First-principles data

- La<sub>8</sub>LuSc<sub>5</sub>Al<sub>2</sub>O<sub>24</sub> (P-1, triclinic): r2SCAN net moment 0.00 μB/atom
- CaNiCuP<sub>2</sub>(103) surface (I-4m2, tetragonal), NSP calculation: r2SCAN surface energy 0.84 J/m2
- LiTiO<sub>2</sub> (P-4m2, tetragonal): r2SCAN largest atomic moment 0.50 μB, magnetisation 0.08 T, size of the spin polarisation at Fermi level 78 %, lead of parallel spins over the best other order -32 meV per magnetic atom
- Lu<sub>3</sub>YC<sub>3</sub> (R3c, rhombohedral), temperature: 600, bands: hse06, carriers: holes, doping: 19: derived from AMSET without the carriers' screening of phonons (r2SCAN's bands fitted to HSE06's, with spin-orbit coupling), and from the phonons' Boltzmann equation (r2SCAN) peak figure of merit with holes at 600 K for the lattice scaled from 300 K 0.28
- Gd<sub>2</sub>RuN<sub>3</sub> (Immm, orthorhombic): r2SCAN volume 13.6 Å³/atom
- Zr<sub>2</sub>TaNb<sub>6</sub>Pb (P4/mmm, tetragonal): PBEsol bulk modulus 137 GPa
- PbMoO<sub>4</sub> (P2<sub>1</sub>/c, monoclinic), temperature: 300: Boltzmann equation in PET-MAD, on a structure that the potential relaxed and DFT didn't mean lattice thermal conductivity at 300 K by the Boltzmann equation in a learned potential 0.97 W/(m K), lattice thermal conductivity in its best direction at 300 K by the Boltzmann equation in a learned potential 1.26 W/(m K), lattice thermal conductivity in its worst direction at 300 K by the Boltzmann equation in a learned potential 0.58 W/(m K), ratio of the best direction's lattice thermal conductivity to the worst's at 300 K by the Boltzmann equation in a learned potential 2.17, mean lattice thermal conductivity with one isotope of each element at 300 K by the Boltzmann equation in a learned potential 0.98 W/(m K), mean width of the phonons, as a share of their frequency, at 300 K by the Boltzmann equation in a learned potential 5.14 %; vs experimental value: PbMoO4 (I41/a): thermal conductivity = 1.5 W/(m K) (295 K, quoted from Pinnow et al.)
- Ag<sub>2</sub>Sn<sub>2</sub>Ge<sub>3</sub>P<sub>6</sub> (I-42m, tetragonal), temperature: 300, bands: hse06, carriers: holes, doping: 19: AMSET without the carriers' screening of phonons (r2SCAN's bands fitted to HSE06's, with spin-orbit coupling) Seebeck coefficient with 10¹⁹ holes per cm³ at 300 K by AMSET 249 μV/K, peak power factor with holes at 300 K by AMSET 22.6 μW/(cm K²), peak power factor with holes at 300 K by AMSET along the best axis 33.9 μW/(cm K²), ratio of the best axis's peak power factor with holes at 300 K by AMSET to the worst axis's at that doping 2.0, peak figure of merit with holes at 300 K for an assumed lattice 0.52